When monoclinic GeSiSb2O in Cc (-1% strain applied along the [001] axis) is calculated with PBEsol, the E_strain is 0.112 meV atom⁻¹ and the σ (uniaxial, tension positive) is -0.340 GPa.
When tetragonal IrZr2 in I4/mcm (+0.5% equibiaxial strain in (001)) is calculated with PBEsol, the near-Fermi-level density of states (DOS, window half-width ≈ 0.2 eV) is 1.202 states/eV per atom, the E_strain is 0.912 meV atom⁻¹ and the average of the two in-plane principal stresses (tension taken as positive) is 1.465 GPa.
We ran PW91 on HfV2Si3 in Cmmm and found that its near-Fermi-level density of states (DOS, window half-width ≈ 0.2 eV) is 0.606 states/eV per atom.
Experiment gives BN (F-43m) at ambient pressure a volume of 5.91 Å³/atom (diffraction). We ran PET-OMat-S (machine-learned potential) on cubic BN (at 3 GPa) and found that its average volume per atom is 6 Å3/atom.
We ran PET-OMat-S+D3(BJ) (machine-learned potential) on InOBr in Pmmn and found that its average volume per atom is 22 Å3/atom.
When hexagonal ZnW6SiSe6 in P-6 is calculated with r2SCAN (remark: doubtful: it includes the strain energy of another functional's geometry), the enthalpy of formation is 0.0 eV/atom.
Experiment gives CuTi (P4/mmm) at ambient pressure a volume of 14.08 Å³/atom (diffraction). When hexagonal CuTi in P-6m2 (at 4.5 GPa) is calculated with PBEsol, the average volume per atom is 13 Å3/atom.
When Ru4GeSi3 in R3 is calculated with rSCAN, the calculated smallest valence-to-conduction band gap at the same k-point is 0.356 eV.